rSCAN predicts that a germanium-for-silicon substitution (Ge(Si)) (site 1 of 2) in PtPdSi2 in P21/m (12.5% Ge-doped) has an electronic DOS in a window of about ±0.4 eV centered on the Fermi energy of 0.245 states/eV per atom. PBE+D3(BJ) gives a sheet of CrSiTe3 in R-3 (2 layers) an average nearest-neighbor distance of 2.520 Å, a thickness between the outermost atoms of 10.13 Å and an average spacing between neighboring layers of 6.684 Å. GGA-PBEsol predicts that chromium trifluoride in R-3c has a largest atomic spin magnetic moment of 2.364 μ_B. Experimentally, it has an ordered moment of 3 μB (rhombohedral VF3 type, for Cr, neutron diffraction). r²SCAN predicts that a neutral S vacancy (next to 3 Ta) in WTaS4 in P-6m2 (24-atom cell, from the pure elements) (remark: doubtful: it includes the strain energy of another functional's geometry) has a formation enthalpy of 2.70 eV. GGA-PBE gives a (110) slab of Na2CdSi in F-43m (d_slab = 7.4 Å) a surface energy per unit area of 0.39 J m-2. PET-MAD-S 1.6 (machine-learned potential) predicts that a gold-for-silver substitution (Au(Ag)) in AgAl3 in C2/m (1 out of 9) has a ΔE_sub of -0.51 eV. GFN1-xTB (tight binding) gives Ge3Si5 in Cm a volume of 23.9 A^3/atom. r²SCAN gives a (010) slab of vanadia in Pmmn (d_slab = 11.6 Å) (remark: doubtful: it includes the strain energy of another functional's geometry) a surface energy per unit area of 0.61 J m-2. r²SCAN predicts that Zn substituting for Mg (8-fold site) in Li4Mg3Cd in R-3m (1 in 12) has an electronic DOS in a window of about ±0.4 eV centered on the Fermi energy of 0.346 states/eV per atom. HSE06@PBE gives a 2D sheet of MoSeTe in Pmma (2 monolayers) a calculated smallest valence-to-conduction band gap at the same k-point of 1.464 eV. GGA-PBE gives cubic aluminum nitride in F-43m a volume of 10.7 A^3/atom. Experimentally, AlN (P63mc) has a volume of 10.43 Å³/atom (diffraction). r²SCAN predicts that a neutral N vacancy (site 6 of 6) in InGaAl4N6 in P3m1 (36-atom cell) (remark: doubtful: the moment doesn't fit the electron count, so bands are partly filled on this k-mesh) has a total spin moment per cell of 0.874 μ_B and a largest atomic spin magnetic moment of 0.054 μ_B.